trigonal Zn<sub>3</sub>PtYSr<sub>2</sub>K (P3m1, No. 156) by r2SCAN+rVV10 -> Wulff-averaged surface energy 0.45 J m⁻², area fraction of the dominant facet family in the Wulff shape 59 %, flatness of the minimum-surface-energy crystal shape 3, elongation of the Wulff shape 1, sphericity Ψ of the equilibrium particle shape 0.76, formation energy of a 5-nanometer particle -0.301 eV/atom
rhombohedral Zr<sub>3</sub>C<sub>2</sub>Bi<sub>2</sub> (R-3m, No. 166) by r2SCAN+D4 -> E<sub>exfol</sub> 19.6 meV/Å², exfoliation energy excluding the vdW contribution 6.2 meV/Å²
orthorhombic NbMg<sub>2</sub>Na<sub>3</sub>O<sub>6</sub> (Fddd, No. 70), neutral Nb monovacancy by r²SCAN -> total magnetic moment change ΔM upon vacancy formation 1 Bohr magnetons
Mg2W3O8 (P63mc) by r²SCAN -> density 8.44 g/cm^3, energy above the lowest-energy combination of other phases 24 meV atom⁻¹, cohesive energy 6.27 eV/atom
NdAgOS (P4/nmm) by r²SCAN -> atomic volume 18 Å3/atom
cubic Ni<sub>3</sub>ZnLi<sub>2</sub>O<sub>8</sub> (P2<sub>1</sub>3, No. 198) by r²SCAN -> bulk modulus B 152 GPa
tetragonal TaZrYN<sub>2</sub> (P4/nmm, No. 129) by r²SCAN -> net magnetic moment μ 0.0 μB per atom
monoclinic Ga<sub>4</sub>PtCs<sub>6</sub>S<sub>10</sub> (C2/m, No. 12) by HSE06 -> theoretical VBM–CBM gap 3.2 eV
(001) AlGeTaO6 surface (Pbcn, #60) by r²SCAN -> γ<sub>surf</sub> 1.3 J m⁻²
(10-13)-oriented hexagonal GaIrMn surface (P6<sub>3</sub>/mmc, No. 194) by r²SCAN -> vacuum work function 4.1 eV
Al2VO4 (P4122), (110) surface by r2SCAN+U -> E<sub>vac</sub> − E<sub>VBM</sub> 3.8 eV
rhombohedral V<sub>11</sub>S<sub>21</sub> (R-3, No. 148) by r²SCAN (remark: the magnetic order is undecided) -> net magnetic moment μ 0.3 μB per atom
tetragonal Ga<sub>2</sub>S<sub>3</sub> (I-42d, No. 122) by r²SCAN -> r2SCAN-calculated ε<sub>inf</sub> 5.78; vs experiment: Ga2S3 (γ, F-43m): electronic permittivity 5.8 (298 K, infrared reflectivity)
(001)-oriented orthorhombic HgMoB surface (Imma, No. 74) by the study of adsorption in HSE06 (starting from r2SCAN's structures) -> HSE06-calculated oxygen adsorption energy ΔE_O 1.55 eV
Lu2Hf2O7 (Ama2), (110) surface, against: InP by r²SCAN -> ionization potential (semilocal DFT) 6.71 eV, CBM depth below vacuum (semi-local functional) 2.50 eV
rhombohedral MgSc<sub>2</sub>C (R-3m, No. 166), dilute solid solution of oxygen by r²SCAN -> C-site substitutional solution enthalpy of O -6.56 eV, solution energy of O on the C site at saturation 0.22 eV, ΔV per O-for-C substitution -8.5 Å3
triclinic AlGaAs<sub>2</sub>O<sub>8</sub> (P-1, No. 2) by r²SCAN -> theoretical VBM–CBM gap 2.9 eV
monoclinic FeY<sub>2</sub>LiO<sub>6</sub> (P2<sub>1</sub>/c, No. 14), neutral O monovacancy, O-rich conditions by r2SCAN+rVV10 -> ΔE<sub>f</sub> 2.5 eV
monoclinic Zn<sub>2</sub>Cd<sub>9</sub>Hg<sub>9</sub>Te<sub>4</sub>S<sub>16</sub> (P2, No. 3), neutral Cd monovacancy by r2SCAN+rVV10 -> total magnetic moment change ΔM upon vacancy formation 0.00 Bohr magnetons
monoclinic GaO<sub>2</sub>H<sub>2</sub>Cl (C2/m, No. 12) by r²SCAN -> E<sub>f</sub> -1.4 eV/atom
orthorhombic SbSBr (Pnma, No. 62) by HSE06 -> theoretical smallest direct gap 2.57 eV, theoretical band gap with SOC 2.30 eV; vs experiment: band gap 2.22 eV, band gap 2.2 eV
orthorhombic PaSiSe (Immm, No. 71) by r²SCAN -> net magnetic moment μ 0.0 μB per atom
Ni2CuZn (Pmma) by r²SCAN -> E<sub>f</sub> -0.1 eV/atom
Na6BaHf2Ti6O20 (R-3) by r2SCAN+U -> net magnetic moment μ 0.0 μB per atom
cubic AlRuFeV (F-43m, No. 216), neutral Fe monovacancy by r²SCAN -> total magnetic moment change ΔM upon vacancy formation 0.00 Bohr magnetons
orthorhombic Pt<sub>2</sub>FeNa (Pnma, No. 62) by r²SCAN -> bulk modulus B 89 GPa
palmierite-type Nb<sub>2</sub>Ba<sub>3</sub>O<sub>8</sub> (R-3m, No. 166) by HSE06 -> theoretical smallest direct gap 6.28 eV
AgNiAlBr6 (R3, #146), compare: mixture by PBEsol against the same mixture relaxed again -> PBEsol decomposition energy ΔE<sub>decomp</sub> (compound minus competing-phase mixture) 17 meV atom⁻¹
(201)-oriented tetragonal AlCo<sub>5</sub>Zr<sub>2</sub>B<sub>2</sub> surface (P4/mbm, No. 127) by r²SCAN -> γ<sub>surf</sub> 2.5 J m⁻²
tetragonal GaZn<sub>2</sub>Ta (P4/mmm, No. 123) by r²SCAN -> net magnetic moment μ 0.0 μB per atom
LiV7O16 (P21/m) by r²SCAN -> E<sub>f</sub> -2.6 eV/atom
tetragonal Co<sub>5</sub>Mn<sub>2</sub>Si<sub>12</sub> (I4/mmm, No. 139) by r²SCAN -> net magnetic moment μ 0.0 μB per atom